DFT results

SrLaMnO4 in I4mm was studied in r2SCAN+U, where its calculated band gap equals 0.00 eV.
Within PBE, Ni7Ga in Fm-3m is found to have a bulk modulus B0 of 189 GPa.
orthorhombic Sr3VN3 in Cmcm was studied in r²SCAN, where its volumetric mass density equals 4.52 g cm⁻³ and its E_coh equals 4.58 eV/atom.
Within PBE, orthorhombic ZrTi2Nb in Pmmn is found to have a modulus of rigidity of 32 GPa and a Young's modulus of elasticity of 88 GPa.
Within r2SCAN+rVV10, tetragonal Tl2OsBr6 in I4/mmm is found to have a mean atomic volume of 29.3 A^3/atom.
orthorhombic Cs2AuVS4 in Fddd was studied in HSE06, where its calculated direct gap Eg^dir equals 2.39 eV.
B1 cesium hydride was studied in HSE06, where its calculated band gap equals 3.22 eV. In the lab, it shows a band gap of 4.4 eV (at zero pressure).
Na6BiH2Br in P63/mmc was studied in r2SCAN+rVV10, where its formation energy per atom equals -0.64 eV/atom.
Within r2SCAN+U, monoclinic LiV2O4 in C2/m is found to have a mean atomic volume of 10.5 A^3/atom. When LiV2O4 (Fd-3m) is measured, the volume is 10.00 Å³/atom (295 K, diffraction).
CrSi2-type WAl2 in P6222 was studied in r²SCAN, where its magnetic moment per atom equals 0.00 μB/atom.
Within r²SCAN, cubic ThCo2Sn in Fm-3m is found to have a volumetric mass density of 10.51 g cm⁻³, a decomposition energy ΔEd (compound minus competing phases) of 132 meV/atom, an E_coh of 4.86 eV/atom and a density of states at the Fermi energy of 0.39 per eV per atom.
Within r2SCANh, NaYPb in F-43m is found to have a mean atomic volume of 32.3 A^3/atom.
Within r²SCAN, orthorhombic Ca3Rh2Be2Si4 in Immm is found to have a bulk modulus B0 of 95 GPa.
Within PBE, hexagonal Ti3V2Si3 in P63/mcm is found to have a magnetic moment per atom of 0.00 μB/atom.
TiCoSi in Pnma (no spin) was studied in r²SCAN, where its modulus of rigidity equals 114 GPa and its Young's modulus of elasticity equals 286 GPa.
Within r²SCAN, rhombohedral Sc2CCl2 in R-3m is found to have a magnetic moment per atom of 0.00 μB/atom.
rhombohedral LiCr2AsO6 in R3 was studied in r2SCAN+U, where its volumetric mass density equals 5.04 g cm⁻³ and its decomposition energy ΔEd (compound minus competing phases) equals 64 meV/atom.
Within a test of r2SCAN+U's magnetic order (no splitting calculated), triclinic FeZrF6 in P-1 is found to have an average altermagnetic spin splitting (HSE06) of 0.000 eV.
Within r²SCAN, hexagonal PdB in P63/mmc is found to have a formation energy per atom of -0.04 eV/atom.
NaMn3N4 in Pm-3m was studied in r²SCAN, where its mean atomic volume equals 9.3 A^3/atom.
Within PBE, orthorhombic TaSbO4 in Cmcm is found to have a mean atomic volume of 14.3 A^3/atom. In experiments on TaSbO4 (Pnna), the volume is 13.37 Å³/atom (diffraction).
monoclinic germylrubidium (RbGeH3) in P21/m was studied in HSE06, where its calculated band gap equals 3.08 eV.
Within HSE06, Ba3OsON4 in I4/mcm is found to have a calculated direct gap Eg^dir of 2.38 eV.
Within r2SCANh, monoclinic CaLu2HfO6 in P21 is found to have a formation energy per atom of -3.73 eV/atom.
monoclinic Rb4KMnS4 in C2/c was studied in PBE, where its volumetric mass density equals 2.64 g cm⁻³ and its E_coh equals 3.00 eV/atom.
V7S8 in P-3m1 was studied in PBE, where its volumetric mass density equals 4.60 g cm⁻³, its decomposition energy ΔEd (compound minus competing phases) equals 72 meV/atom, its E_coh equals 5.07 eV/atom and its density of states at the Fermi energy equals 0.58 per eV per atom. As measured, V7S8 (eliopoulosite, P3221) has a density of 4.545 g/cm³ (single crystal, from empirical formula with minor Ni, Fe, Co, Mo, X-ray density).
Within r2SCAN+U, monoclinic Nd2CoMnO6 in P21/c (remark: 4f moments left out) is found to have a magnetic moment per atom of 0.60 μB/atom.
Within HSE06, rhombohedral Ba2OS in R-3m is found to have a calculated direct gap Eg^dir of 3.17 eV.
orthorhombic BeSiO3 in Ama2 was studied in r²SCAN, where its volumetric mass density equals 2.33 g cm⁻³, its decomposition energy ΔEd (compound minus competing phases) equals 124 meV/atom and its E_coh equals 6.29 eV/atom.
HoN in Fm-3m was studied in PBE, where its modulus of rigidity equals 129 GPa and its Young's modulus of elasticity equals 307 GPa.
Within r²SCAN, orthorhombic LaVOS2 in Pnma (remark: the magnetic order is undecided) is found to have a site magnetic moment (max.) of 1.44 μ_B, a magnetization of 0.26 T and an energetic preference for ferromagnetism over the lowest-lying alternative ordering of 2 meV per magnetic atom.
Cs4PbO4 in P-1 was studied in r²SCAN, where its reaction energy for O2 evolution equals 3.31 eV per molecule and its first-step weight loss due to O2 release equals 2.0 %.